First-principles data

crystal  symmetry  system  measured  theory  remark  result
NbS2  R-3m  +1.2% biaxial strain in the (0001) plane  -  r2SCAN+D3(BJ)  -  density of states within about 0.2 eV of the Fermi energy 0.650 states/eV per atom; ⟨v_F⟩ 4.262 10⁵ m/s; elastic strain energy 3.464 meV atom⁻¹; average in-plane stress (tensile positive) 2.227 GPa
VMo2TaSe8  P3m1  +1.5% uniaxial strain along [11-20], other dimensions held  -  mBEEF  -  calculated energy band gap 0.00 eV
Ba2CuO2F2  I4/mmm  -  -  TM  -  density of states within about 0.2 eV of the Fermi energy 0.107 states/eV per atom
BaPbHf2O6  Fm-3m  -  -  PBEsol  doubtful  directional harmonic mean hole mass ⟨1/m_h*⟩⁻¹ 1.463 m0
Cs3PoF  Pm-3m  -  -  PBEsol  -  lowest optical phonon frequency at Γ (imaginary shown as negative) 34.83 cm⁻¹; mean high-frequency relative permittivity 4.566; static refractive index n(0) averaged over directions 2.137; birefringence (n_e − n_o) 0.000
SnCdZn5O8  Immm  -  -  ωB97X  -  calculated smallest direct gap 6.960 eV; median photon energy of the optical transitions 15.25 eV
Sn3Sb  I-42d  -  -  r2SCAN  -  density of states within about 0.2 eV of the Fermi energy 0.447 states/eV per atom
Cd7SSe4Te2  R-3m  -  -  r2SCAN  -  E_f -0.56 eV/atom
RbAsI4O12  C2  -  -  SOGGA  doubtful  directional harmonic mean hole mass ⟨1/m_h*⟩⁻¹ 4.568 m0
PbGe3  R3m  -  -  PET-OMAD-S (machine-learned potential)  -  C44 18.79 GPa; isotropic Poisson ratio (VRH) 0.309; longitudinal acoustic velocity (polycrystalline average) 3.437 km/s; transverse wave speed c_T in a polycrystalline solid 1.807 km/s; Debye temperature derived from elastic moduli 200.3 K
NbTaGe  I4/mmm  -  -  HSE12s  -  calculated energy band gap 0.00 eV
CdBe4S5  P3m1  -  -  SevenNet-0 (machine-learned potential)  -  G_VRH 34.84 GPa; E_VRH 90.60 GPa; C11 121.6 GPa; C12 41.85 GPa; C13 49.74 GPa; C33 162.8 GPa
Zn6Fe  Fm-3m  ferromagnetic order  -  r2SCAN  -  average volume per atom 14.5 Å^3/atom
ZnCrO2  R-3m  in the MoZnO2 lattice  -  PBEsol  -  net magnetization 0.59 μ_B/atom
PbMgKCs  Ama2  -  -  HSE06  doubtful: it includes the strain energy of another functional's geometry  E_f -0.16 eV/atom
RbZn4As3  P4/mmm  -0.5% biaxial strain in the (001) plane  -  MACE-MPA-0 (machine-learned potential)  -  lowest optical phonon frequency at Γ (imaginary shown as negative) 42.83 cm⁻¹
β-acetonitrile (C2H3N)  Cmc21  at a pressure of 6 GPa  -  TASK  -  electron effective mass m* 0.93 m0
Sc2CF2  P-3m1  -  -  LDA+SOC  doubtful  directional harmonic mean hole mass ⟨1/m_h*⟩⁻¹ 1.041 m0
Zn3PdBa  Pm-3m  at a pressure of 6 GPa  -  OFR2  -  calculated energy band gap 0.00 eV
CuAuPt4Co2  P4mm  -  -  EAM (force field)  -  average volume per atom 13.7 Å^3/atom
ZnCd4S3Se2  R3m  -  -  LAK  -  calculated smallest direct gap 1.521 eV
Na2IrF6  P-31m  +1% biaxial strain in the (0001) plane  -  PBEsol  -  net magnetization 0.11 μ_B/atom
LiNaFr2Se2  P-4m2  -  -  SOGGA11-X  -  calculated smallest direct gap 4.445 eV
Sc2MgGeN4  I-42m  [100] axis strained uniaxially by -1%  -  PBEsol  -  average volume per atom 13.1 Å^3/atom
NbSe2Cl2  -  free-standing 2D crystal, uniaxial strain of +2% in the sheet plane, transverse to the shortest primitive vector  -  PBEsol  -  elastic strain energy 2.170 meV atom⁻¹; 2D uniaxial stress σ (positive in tension) 0.996 N/m
rocksalt InN  Fm-3m  -  InN (P63mc): volume 15.39 Å³/atom (diffraction)  GFN1-xTB (tight binding)  -  average volume per atom 14.4 Å^3/atom
MnP2Se2  P-3m1  -  -  rev-vdW-DF2+SOC  -  calculated energy band gap 0.00 eV
InAuNi2  P4/mmm  -  -  MACE-MPA-0 (machine-learned potential)  -  G_VRH 50.61 GPa; E_VRH 135.1 GPa; C11 193.8 GPa; C12 94.71 GPa; C13 121.0 GPa; C33 161.3 GPa
La4PSbAs2  Cmmm  (001) plane strained biaxially by -2.25%  -  r2SCAN  -  unit-cell parameter a 8.659 Å; b-axis lattice constant 12.23 Å; unit-cell parameter c 4.487 Å; ρ 6.000 g/cm^3; mean distance to the closest neighbouring atom 3.031 Å; minimum distance from Sb to its nearest neighbors 3.146 Å
Ni9Pd2Co  P4/mmm  -  -  PBEsol  -  density of states within about 0.4 eV of the Fermi energy 1.417 states/eV per atom; spin polarisation near the Fermi level -65.61 %; maximum site-projected spin moment 1.782 μ_B
In4Ag4Se5S3  P1  +2% biaxial strain in (001), no Poisson relaxation  -  PBEsol  -  elastic strain energy 7.555 meV atom⁻¹; average in-plane stress (tensile positive) 2.288 GPa
AgCN  R3m  (11-20) plane strained biaxially by -1%  unstrained AgCN (R3m): a = 5.905 Å (powder, 10 K, neutron diffraction), density 3950 kg/m³ (298 K)  HSE06+D3  -  unit-cell parameter a 6.290 Å; unit-cell parameter c 5.185 Å; ρ 3.713 g/cm^3; mean distance to the closest neighbouring atom 1.438 Å; minimum distance from C to its nearest neighbors 1.157 Å; first-shell C bond distance (max.) 1.157 Å